First-principles data

formula  space group  case  expt.  functional  remark  average volume per atom [Å3/atom]
FePt  Pmma, orthorhombic  -  FePt (P4/mmm): volume 13.70 Å³/atom (diffraction)  hybrid DFT (HSE06)  -  14.4
HfFe₅  F4̄3m, cubic  at a pressure of 7.5 GPa  -  DFT (r2SCAN)  -  12.8
Mg3Zn2O5  I4/mmm  -  -  PET-OMAD-S (machine-learned potential)  -  9.5
HgZnSSe  R3m, rhombohedral  (0001)-plane biaxial strain: -0.5%  -  PET-OMAD-S (machine-learned potential)  -  23.6
Sr₂TlTaO₆  C2/m, monoclinic  -  -  DFT (PBEsol)  -  14.0
Na₄Br₃Cl  Amm2, orthorhombic  -  -  hybrid DFT (HSE06)  -  35.7
InGa₃TeSeS₂  Cm, monoclinic  -  -  PET-OMat-S+D3(BJ) (machine-learned potential)  -  25.9
Zr₂CuH₂  I4/mmm, tetragonal  -  -  HISS  doubtful: it relaxed to a cell whose proportions differ from the given one's by over 8%  12.4
Ge2BiSbSe6  R3  -  -  rVV10  -  28.1
Zn₄SnS₃Se₂  Imm2, orthorhombic  -  -  PET-OMAD-S (machine-learned potential)  -  18.2
Ba₄Au  Pm3̄m, cubic  -  -  hybrid DFT (HSE06)  -  57.8
WAlO₄  Cmmm, orthorhombic  (001)-plane biaxial strain: +2%  unstrained WAlO4 (C2/m): volume 9.78 Å³/atom (diffraction)  hybrid DFT (HSE06)  -  10.1